Computed values

We ran revPBE on layered LiCoO2 and found that its G_iso is 78.6 GPa, its effective isotropic Young modulus Y is 198 GPa, its isotropic Poisson ratio ν is 0.261, its elastic constant C11 is 328 GPa, its elastic constant C12 is 92.8 GPa and its elastic constant C13 is 57.5 GPa. In the lab, it shows a shear modulus of 80 GPa (pulse-echo ultrasound), a Young's modulus of 198 GPa (pulse-echo ultrasound) and a Poisson's ratio of 0.24 (pulse-echo ultrasound). We ran B3LYP on Na2W2O7 (Cmce) and found that its E_form is -2.38 eV/atom. When it is measured, the formation enthalpy is -2401 kJ/mol. When K3YF6 (P21/c) is calculated with PBEsol, the mean atomic volume is 18.4 Å3/atom. We ran AM05 on orthorhombic KFeO2 (Pbca, #61) and found that its spin moment per Fe atom is 3.10 Bohr magnetons. Experimentally, it has an ordered moment of 3.91 μB (for Fe).